Computed values

| Crystal | Space group | Case | Theory | Remark | Result | expt. |
|---|---|---|---|---|---|---|
| B1 LaSb | - | neutral v_Sb defect, periodic cell with 32 atoms | LDA | - | DOS near EF (about ±0.4 eV) 0.321 states/eV per atom | - |
| vacancy-ordered double perovskite Rb₂WCl₆ | - | - | PBEsol | - | DOS near EF (about ±0.4 eV) 0.803 states/eV per atom | - |
| AlB2-type VB₂ | P6/mmm | P_B defect, sublattice concentration 1/16 | LAK | - | DOS near EF (about ±0.4 eV) 0.436 states/eV per atom | - |
| trigonal Ta₂NbC₃ | P3̄m1 | neutral v_C defect (next to 3 Nb and 3 Ta), periodic cell with 24 atoms | PBE | - | DOS near EF (about ±0.4 eV) 0.356 states/eV per atom | - |
| tetragonal CoNi₂S₄ | I4₁/amd | neutral v_S defect, periodic cell with 28 atoms | PBEsol | doubtful: the average over energy may be far from the value at the Fermi level itself, and can even change the other way | DOS near EF (about ±0.4 eV) 0.541 states/eV per atom | - |
| monoclinic ZrTi₃Si₄ | Pm | W_Zr defect, sublattice concentration 1/4 | LAK | - | DOS near EF (about ±0.4 eV) 0.351 states/eV per atom | - |
| rhombohedral HfZrCN | R3m | neutral Hᵢ defect, periodic cell with 28 atoms | PBEsol | - | DOS near EF (about ±0.4 eV) 0.231 states/eV per atom | - |
| monoclinic Pt₃TeS₃Se₂ | Cm | Fe_Pt defect (next to 3 S, 1 Se and 2 Te), sublattice concentration 1/9 | rev-vdW-DF2 | - | DOS near EF (about ±0.4 eV) 0.324 states/eV per atom; spin polarization near the Fermi level -19.36 %; total spin magnetic moment of the cell 0.625 μB; highest spin moment of any atom 0.635 μB | - |
| TaWSi4 | C2/m | neutral Si vacancy (next to 5 Si, 3 Ta and 2 W), 36-atom cell | r2SCAN+SOC | - | DOS near EF (about ±0.4 eV) 0.293 states/eV per atom | - |
| CaRu2Ge2 | I4/mmm | neutral Ca-on-Ru antisite, 25-atom cell | PBE | - | DOS near EF (about ±0.4 eV) 0.582 states/eV per atom | - |
| Zr4C3N | R-3m | Hf substituting for Zr (next to 6 C), 25% Hf | r²SCAN | - | DOS near EF (about ±0.4 eV) 0.156 states/eV per atom | - |
| rhombohedral SnCSi₆ | R3m | - | LDA | - | DOS near EF (about ±0.4 eV) 0.145 states/eV per atom | - |
| CuAl₂S₄ | - | Sn_Al defect (4-fold site) in a sheet, sublattice concentration 1/8 | revPBE | - | DOS near EF (about ±0.4 eV) 0.365 states/eV per atom | - |
| tetragonal Nb₈Ni₂SnSi | P422 | - | LAK | - | DOS near EF (about ±0.4 eV) 0.743 states/eV per atom | - |
| trigonal ZrNb₃Si₂C₆ | P3m1 | - | PBE | - | DOS near EF (about ±0.4 eV) 0.292 states/eV per atom | - |
| NiAs-type MoN | P63/mmc | (10-10) surface, 10.0 Å film | PBE | - | DOS near EF (about ±0.4 eV) 0.753 states/eV per atom | - |
| trigonal NbSnS₂Se₂ | P3m1 | Sb_S defect (next to 3 Nb), sublattice concentration 1/8 | PBE+D3(BJ) | - | DOS near EF (about ±0.4 eV) 0.352 states/eV per atom | - |
| triclinic Al₄Co | P1̄ | - | PBEsol | - | DOS near EF (about ±0.4 eV) 0.472 states/eV per atom | - |
| hexagonal TaNbC₂ | P6̄m2 | substitutional vanadium on the Ta site (site 1 of 2), sublattice concentration 1/9 | PBE | - | DOS near EF (about ±0.4 eV) 0.448 states/eV per atom | - |
| cubic Li₂AuGa | F4̄3m | Cd_Ga defect, sublattice concentration 1/8 | LDA | - | DOS near EF (about ±0.4 eV) 0.297 states/eV per atom | - |
| tetragonal MoSiC₂ | P4̄m2 | - | r²SCAN | - | DOS near EF (about ±0.4 eV) 0.634 states/eV per atom | - |
| Co | Fm-3m | - | PBE | - | DOS near EF (about ±0.4 eV) 1.113 states/eV per atom; spin polarization near the Fermi level -61.89 %; highest spin moment of any atom 1.683 μB | Co (cubic close-packed (fcc), nanocrystalline, Fm-3m): ordered moment = 1.8 μB (film, 21.6 nm, for Co, 300 K, SQUID magnetometry) |
| TiSe₂ | - | 2D form | PBE | - | DOS near EF (about ±0.4 eV) 0.269 states/eV per atom | - |
| Hf4CN3 | Pm-3m | - | PBE | - | DOS near EF (about ±0.4 eV) 0.260 states/eV per atom; enthalpy of mixing ΔH_mix from the Fm3̄m end members HfN and HfC -47.57 meV/atom | - |